DFT results

crystal	symmetry	case	method	remark	highest-frequency Γ mode without LO–TO splitting [1/cm]	measured
tetragonal Ag2 Si1	P4/nmm	-	PET-OMAD-S (machine-learned potential)	without LO-TO splitting	311	-
SrZnO2	Pnma	-	PET-MAD-S 1.6+D3(BJ) (machine-learned potential)	without LO-TO splitting	658	-
monoclinic Mg1 O4 Sr1	C2	-	r2SCAN+D3(BJ)-ATM	without LO-TO splitting	880	-
tetragonal Nb1 Sb1 Zr1	I4/mmm	biaxially strained by -2% in the (100) plane	PBEsol	without LO-TO splitting	250	-
orthorhombic Al5 As2 P2 Sb1	Imm2	-	PET-OMAD-S (machine-learned potential)	without LO-TO splitting	426	-
IrAsTe	P213	-	PET-OMAD-S (machine-learned potential)	without LO-TO splitting	240	-
tetragonal As2 Cd1	I4₁22	biaxially strained by -4.5% in the (110) plane	BLYP+D3(BJ)-ATM	without LO-TO splitting	259	-
ScTaO4	P21/c	-	r2SCAN	without LO-TO splitting	865	-
rhombohedral B5 In1 P6	R3	-	GFN1-xTB (tight binding)	without LO-TO splitting	722	-
trigonal Hf3 S5 Te1	P3m1	-	r2SCAN+rVV10	without LO-TO splitting	327	-
tetragonal Ag1 Cd2 Ga1 Se4	I-42m	-	PBEsol	without LO-TO splitting	234	-
orthorhombic Al1 Co4 Ge1 In2	Pmmm	biaxially strained by +1.5% in the (001) plane	r2SCAN	without LO-TO splitting	279	-
hexagonal Cu1 Ge2 La2 Pd1	P-6m2	under 6 GPa	HSE06	without LO-TO splitting	239	-
In3Ga2As4Sb	R3m	+2% biaxial strain in the (0001) plane	PBEsol	without LO-TO splitting	248	-
rhombohedral Ge1 O6 Y2 Zn1	R3	-	PBEsol	without LO-TO splitting	660	-
hexagonal Ge1 Si1	P-6m2	-	PBEsol	without LO-TO splitting	463	Si0.5Ge0.5 (diamond-type random alloy, Fd-3m): highest zone-centre phonon = 490 cm⁻¹ (film, 300 K, Raman scattering)
In4AsSb3	Pmm2	-2% biaxial strain in the (001) plane	r2SCAN	without LO-TO splitting	208	-
orthorhombic K3 S2 Se2 V1	Cmm2	-	r2SCAN	without LO-TO splitting	486	-
BiSb3S6	Cm	at 1.5 GPa	rVV10	without LO-TO splitting	279	-
monoclinic Pd2 Sc1 Zn2	C2/m	-	PET-MAD-S 1.6 (machine-learned potential)	without LO-TO splitting	223	-
rhombohedral F4 H1 Li5	R-3m	biaxially strained by +3% in the (0001) plane	PBEsol	without LO-TO splitting	1041	-
orthorhombic C1 Nb1 Ti1	Pmmn	-	PET-MAD-S 1.6 (machine-learned potential)	without LO-TO splitting	637	-
tetragonal Cu1 Se2 Tl1	P-4m2	-	PBEsol	without LO-TO splitting	191	-
tetragonal Mo3 Ta2	I4/mmm	-	r2SCAN	without LO-TO splitting	267	-